Li6SiWO8 in Pm, #6; HSE06@PBE; computed electronic band gap 5.26 eV
NbTa2K3Se9 in P4/mmm, #123; hybrid DFT (HSE06); computed electronic band gap 0.00 eV
SrCd2As2 in P-3m1, +2.4% biaxial strain in the (0001) plane, other dimensions held; DFT (PBEsol) (remark: doubtful: the gap is so narrow that the bands may be crossed or inverted); computed electronic band gap 0.05 eV
Hf3S5Se in P3m1, #156; r²SCAN+D3(BJ)-ATM+SOC; computed electronic band gap 0.63 eV; vs measured: Hf3S5Se (alloy, P-3m1): band gap 1.73 eV (300 K, optical absorption edge)
Pb2TeSeO6 in Pm, #6; DFT (PBEsol); computed electronic band gap 2.48 eV
CaBaOSe in P4/mmm, #123, P = 3 GPa; DFT (PBE); computed electronic band gap 1.43 eV
Pb2ZrTiO6 in I4/m; DFT (PBE); computed electronic band gap 1.97 eV
tetragonal PbTiO3 in P4mm; GW (G₀W₀@PBE); computed electronic band gap 3.24 eV